[PBEsol] Mg2YCu2 in I4/mmm: near-Fermi-level density of states (DOS, window half-width ≈ 0.2 eV) = 0.600 states/eV per atom
[LDA+SOC] Ta3Al5 in Pmmm: near-Fermi-level density of states (DOS, window half-width ≈ 0.2 eV) = 0.498 states/eV per atom
[r2SCAN+SOC] ZrTaAlC in P63mc: near-Fermi-level density of states (DOS, window half-width ≈ 0.2 eV) = 0.316 states/eV per atom
[r2SCAN] Co2Zn2Ge in P-3m1, uniaxially strained by -0.8% along [11-20]: near-Fermi-level density of states (DOS, window half-width ≈ 0.2 eV) = 0.572 states/eV per atom, E_strain = 0.469 meV/atom, uniaxial stress σ (positive in tension) = -1.366 GPa
[r2SCAN] Si2CGe in P3m1, +0.8% biaxial strain in the (0001) plane: near-Fermi-level density of states (DOS, window half-width ≈ 0.2 eV) = 0.172 states/eV per atom, Fermi-surface average of v_F = 4.437 10⁵ m/s, Drude plasma energy ħω_p averaged over directions = 2.500 eV, ħω_p,ab = 2.794 eV, orientationally averaged ρλ figure of merit = 36.60 10⁻¹⁶ Ω m², ρλ figure of merit for basal-plane transport = 29.96 10⁻¹⁶ Ω m²
[SCAN] SrPdZnAl2 in I4mm: near-Fermi-level density of states (DOS, window half-width ≈ 0.2 eV) = 0.500 states/eV per atom
[rSCAN] AlB2-type titanium diboride in P6/mmm: near-Fermi-level density of states (DOS, window half-width ≈ 0.2 eV) = 0.132 states/eV per atom
[HSE06] CsCl-type RhIn, -2% isotropic strain within the (001) plane: near-Fermi-level density of states (DOS, window half-width ≈ 0.2 eV) = 0.262 states/eV per atom, Fermi-surface average of v_F = 8.214 10⁵ m/s, average in-plane stress (σ_xx + σ_yy)/2 (tensile > 0) = 0.356 GPa
[r2SCAN+rVV10] Pd3In in Pm-3m: near-Fermi-level density of states (DOS, window half-width ≈ 0.2 eV) = 0.753 states/eV per atom, Fermi-surface average of v_F = 3.727 10⁵ m/s
[PBEsol] Y2ZnAl6 in C2/m (remark: doubtful: it relaxed to a cell whose proportions differ from the given one's by over 8%): near-Fermi-level density of states (DOS, window half-width ≈ 0.2 eV) = 0.301 states/eV per atom, Voigt–Reuss–Hill shear modulus = 51.72 GPa, aggregate Young's modulus Y (VRH) = 128.2 GPa, Poisson's ratio ν_H in the Hill approximation = 0.240, polycrystalline P-wave velocity = 6.159 km s⁻¹, aggregate shear-wave velocity V_S = 3.603 km s⁻¹
[TPSS] ZrIn2Al in I4/mmm: near-Fermi-level density of states (DOS, window half-width ≈ 0.2 eV) = 0.344 states/eV per atom, Fermi-surface average of v_F = 6.318 10⁵ m/s
[LDA] HgGaBr in P3m1, in the unit cell of HgGaCl: near-Fermi-level density of states (DOS, window half-width ≈ 0.2 eV) = 0.035 states/eV per atom
[WC] Zr2MoAu in P4/mmm: near-Fermi-level density of states (DOS, window half-width ≈ 0.2 eV) = 0.811 states/eV per atom, Fermi-surface average of v_F = 3.909 10⁵ m/s
[r2SCAN+SOC] ZrCuInAl in Pmmm: near-Fermi-level density of states (DOS, window half-width ≈ 0.2 eV) = 0.333 states/eV per atom, Fermi-surface average of v_F = 6.153 10⁵ m/s
[HSE06] In4BiSb2Se in I-42m, +2% biaxial strain in the (100) plane: near-Fermi-level density of states (DOS, window half-width ≈ 0.2 eV) = 0.235 states/eV per atom, E_strain = 3.756 meV/atom, average in-plane stress (σ_xx + σ_yy)/2 (tensile > 0) = 0.837 GPa
[HSE06] Ti2NbAl3 in Cmmm: near-Fermi-level density of states (DOS, window half-width ≈ 0.2 eV) = 0.498 states/eV per atom
[PBEsol] BaAu2GaGe in I-4m2: near-Fermi-level density of states (DOS, window half-width ≈ 0.2 eV) = 0.454 states/eV per atom, Voigt–Reuss–Hill shear modulus = 25.81 GPa, aggregate Young's modulus Y (VRH) = 69.42 GPa, stiffness matrix element C11 = 121.2 GPa, stiffness matrix element C12 = 41.10 GPa, stiffness matrix element C13 = 61.94 GPa
[r2SCAN+D3(BJ)] Hf2NbSe2Te4 in P3m1, uniaxially strained by +1% along [11-20]: near-Fermi-level density of states (DOS, window half-width ≈ 0.2 eV) = 0.373 states/eV per atom, E_strain = 0.652 meV/atom, uniaxial stress σ (positive in tension) = 0.811 GPa
[rev-vdW-DF2] Mo3Co3Al2 in R32, at 8 gigapascals: near-Fermi-level density of states (DOS, window half-width ≈ 0.2 eV) = 0.859 states/eV per atom
[PBEsol] yttrium dicarbide in P6/mmm, in the unit cell of YB2: near-Fermi-level density of states (DOS, window half-width ≈ 0.2 eV) = 0.451 states/eV per atom, Fermi-surface average of v_F = 6.635 10⁵ m/s
[HSE06] La2PdCu in Fm-3m: near-Fermi-level density of states (DOS, window half-width ≈ 0.2 eV) = 0.721 states/eV per atom, Voigt–Reuss–Hill shear modulus = 18.67 GPa, aggregate Young's modulus Y (VRH) = 50.84 GPa, stiffness matrix element C11 = 93.89 GPa, stiffness matrix element C12 = 44.84 GPa, stiffness matrix element C44 = 15.54 GPa
[HSE06] Mo3RhPt2 in P4/mmm: near-Fermi-level density of states (DOS, window half-width ≈ 0.2 eV) = 0.497 states/eV per atom
[r2SCAN+rVV10] NbRhCoZn in I-4m2, at 20 gigapascals: near-Fermi-level density of states (DOS, window half-width ≈ 0.2 eV) = 0.368 states/eV per atom, Fermi-surface average of v_F = 5.227 10⁵ m/s
[BEEF-vdW] VIr2Rh in P4/mmm, +1% isotropic strain within the (110) plane: near-Fermi-level density of states (DOS, window half-width ≈ 0.2 eV) = 0.596 states/eV per atom, Fermi-surface average of v_F = 4.585 10⁵ m/s, E_strain = 5.313 meV/atom, average in-plane stress (σ_xx + σ_yy)/2 (tensile > 0) = 6.066 GPa
[TPSS] L10 AuCu in P4/mmm, uniaxially strained by -1% along [110]: near-Fermi-level density of states (DOS, window half-width ≈ 0.2 eV) = 0.296 states/eV per atom, Fermi-surface average of v_F = 9.404 10⁵ m/s, E_strain = 0.396 meV/atom, uniaxial stress σ (positive in tension) = -0.767 GPa
[PBEsol] Ag3Sb in Pmmn, +1.5% isotropic strain within the (010) plane: near-Fermi-level density of states (DOS, window half-width ≈ 0.2 eV) = 0.228 states/eV per atom, E_strain = 3.264 meV/atom, average in-plane stress (σ_xx + σ_yy)/2 (tensile > 0) = 1.888 GPa
[r2SCAN] RuAl7 in Fmmm (remark: doubtful: the average over energy may be far from the value at the Fermi level itself, and can even change the other way): near-Fermi-level density of states (DOS, window half-width ≈ 0.2 eV) = 0.357 states/eV per atom
[PBEsol] YNiP2 in I-4m2: near-Fermi-level density of states (DOS, window half-width ≈ 0.2 eV) = 0.315 states/eV per atom, Fermi-surface average of v_F = 6.039 10⁵ m/s, Voigt–Reuss–Hill shear modulus = 85.80 GPa, aggregate Young's modulus Y (VRH) = 212.1 GPa, stiffness matrix element C11 = 226.4 GPa, stiffness matrix element C12 = 91.04 GPa
[HSE06] TiRuC in Pmn21: near-Fermi-level density of states (DOS, window half-width ≈ 0.2 eV) = 0.191 states/eV per atom
[LDA] Y2InCu3 in P4mm, in the unit cell of Y2AgCu3: near-Fermi-level density of states (DOS, window half-width ≈ 0.2 eV) = 0.495 states/eV per atom
[PBEsol] TaVFe4Ga2 in I4/mmm: near-Fermi-level density of states (DOS, window half-width ≈ 0.2 eV) = 0.266 states/eV per atom, Voigt–Reuss–Hill shear modulus = 121.9 GPa, aggregate Young's modulus Y (VRH) = 312.6 GPa, stiffness matrix element C11 = 405.7 GPa, stiffness matrix element C12 = 128.1 GPa, stiffness matrix element C13 = 179.5 GPa
[BEEF-vdW] D03 Fe3Ge, uniaxially strained by -2.4% along [111]: near-Fermi-level density of states (DOS, window half-width ≈ 0.2 eV) = 0.851 states/eV per atom, Fermi-surface average of v_F = 3.105 10⁵ m/s, spin polarisation in the vicinity of the Fermi level = -23.62 %, maximum site-projected spin moment = 2.527 μ_B, E_strain = 7.143 meV/atom, uniaxial stress σ (positive in tension) = -8.166 GPa; vs experiment: unstrained Fe3Ge (Pm-3m): ordered moment 2.2 μB (for Fe, by magnetisation measurements)